Simulation summary

formula; space group; case; observed; method; remark; result
B2 ScCu; Pm-3m; (110) surface, 18.5 Å film; -; optB86b-vdW; doubtful: it includes the strain energy of another functional's geometry; surface formation energy 1.49 J m⁻²
S1 Se1 W1; Imm2; 2D form, number of layers: 2; -; PBE+D3(BJ); -; IP 5.05 eV
Pt3Au2Ag; Amm2; (010) surface, 8.3 Å film; -; BLYP; doubtful; D(E) averaged from about 0.2 eV below to about 0.2 eV above EF 0.662 states/eV per atom
magnesium iridium silicide (MgIr2Si); Fm-3m; -; -; DFT-PBEsol; -; formation enthalpy -0.56 eV atom⁻¹
C1 Ge1 Si4; P3m1; -; -; SCAN; -; D(E) averaged from about 0.4 eV below to about 0.4 eV above EF 0.078 states/eV per atom
rutile GeO2 (110); -; thickness t = 6.3 Å; -; DFT-r2SCAN; -; IP 8.45 eV
WGeSi; -; (100) film, about 8 Å thick, with Sn for the outermost Ge; -; DFT-PBE; -; workfunction 4.56 eV
C1 S1 Tl2 V1; P-6m2; -; -; DFT-PBE; -; formation enthalpy 0.28 eV atom⁻¹
Ru3IrO8; P2/m; -; -; DFT (LDA); -; D(E) averaged from about 0.4 eV below to about 0.4 eV above EF 0.555 states/eV per atom
Sb2Se2Te; R-3m; sheet, 1 layer; -; r²SCAN+D3(BJ); -; CBM depth below vacuum 4.50 eV
iridium platinum silicide (IrPtSi2); P21/m; (001) slab, thickness t = 18.1 Å; -; r²SCAN+SOC; -; D(E) averaged from about 0.2 eV below to about 0.2 eV above EF 0.211 states/eV per atom
Ge1 N8 Si5; Pm; neutral silicon vacancy (V_Si) (site 1 of 5), 28-atom supercell, elemental reference states; -; DFT-PBEsol; -; formation energy E_f 11.79 eV
In2 P1 Sb1; P3m1; -; -; DFT-PBEsol; -; K0 51 GPa
omega-phase Zr (0001); -; thickness t = 14.7 Å; Zr (α (hcp), P63/mmc): mean surface energy 1.9 J/m²; DFT (LDA); doubtful: it includes the strain energy of another functional's geometry; surface formation energy 2.17 J m⁻²
titanium platinum nickel silicide (Ti2PtNiSi2); Pmc21; -; -; DFT-PBE; -; "Hill shear modulus 101.3 GPa; Hill-averaged Young's modulus 256.0 GPa; Voigt-Reuss-Hill Poisson ratio ν_VRH 0.263; aggregate compressional wave velocity VP 6.292 km s⁻¹; S-wave velocity of the polycrystalline material 3.568 km s⁻¹; θD^el 488.9 K"
Ge1 Pd3 Pt1 Si3; Pm; -; -; DFT-PBE; -; volume per atom 15.5 Å³/atom
C1 N2 Nb1 Ta5; P1; -; -; DFT-PBEsol; doubtful: it includes the strain energy of another functional's geometry; formation enthalpy -0.94 eV atom⁻¹
ruthenium cobalt silicide (RuCoSi); P-62m; -; -; DFT-PBEsol; -; "D(E) averaged from about 0.4 eV below to about 0.4 eV above EF 1.094 states/eV per atom; spin polarisation of the electronic states near the Fermi level -40.77 %; maximum local spin moment 1.270 μ_B"
TaIrSi; Pnma; Ga substituting for Si, 25% Ga; -; DFT-r2SCAN; -; D(E) averaged from about 0.4 eV below to about 0.4 eV above EF 0.370 states/eV per atom
copper silver bromide (Cu3AgBr4); P-43m; -; -; GFN1-xTB (tight binding); -; "harmonic average of the effective mass of holes over crystal directions 2.316 m_0; Hill shear modulus 9.03 GPa; Hill-averaged Young's modulus 25.48 GPa; highest phonon frequency at q = 0 for the cell used in the calculation 179.8 1/cm; enthalpy of mixing ΔH_mix from the F-43m end members AgBr and CuBr -8.313 meV atom⁻¹; Voigt-Reuss-Hill Poisson ratio ν_VRH 0.411"
ullmannite-type PdSbS (001); -; thickness t = 12.5 Å; -; PET-OMAD-S (machine-learned potential); -; surface formation energy 0.52 J m⁻²
magnesium zinc oxide (MgZnO2); Cm; -; MgZnO2 (alloy, P63mc): band gap 4.5 eV (film); PBE0@PBE; -; "calculated maximum gap around the Fermi energy 4.635 eV; calculated energy gap between occupied and unoccupied states 4.635 eV"
Ge1 Si4 Sn3; Pm-3m; -; -; AM05; -; D(E) averaged from about 0.4 eV below to about 0.4 eV above EF 0.605 states/eV per atom
ZnInAlS4; R3m; (11-20) surface, 9.9 Å film; -; DFT-HSE06; -; CBM depth below vacuum 4.09 eV